First-principles data

wurtzite BeO, single point on the r2SCAN geometry by hybrid DFT (HSE06) → calculated electronic band gap 9.58 eV; vs measured: band gap 10.6 eV
zero-dimensional perovskite Cs4PbBr6 (space group R-3c) by hybrid DFT (HSE06) → calculated electronic band gap 4.79 eV; vs measured: optical gap 3.9 eV (Pb2+ A-band transition energy)
cubic Ce3Pd3Bi4 (space group I-43d) by MS2 → calculated electronic band gap 0.29 eV
monoclinic Bi7O5F11 (space group C2) by LAK → calculated electronic band gap 4.49 eV; vs measured: band gap 4.05 eV (UV-vis diffuse reflectance)
EuGe2-type SrGe2 by r2SCAN-L → calculated electronic band gap 0.00 eV
cubic Sr(NO3)2 (space group Pa-3), single point on the r2SCAN geometry by G0W0@r2SCAN → calculated electronic band gap 8.05 eV
pyrite-type MnSe2 by B3LYP → calculated electronic band gap 2.16 eV
Ba2B10O17 (space group P-1), on the r2SCAN structure by DD-RSH-CAM with spin-orbit coupling → calculated electronic band gap 10.15 eV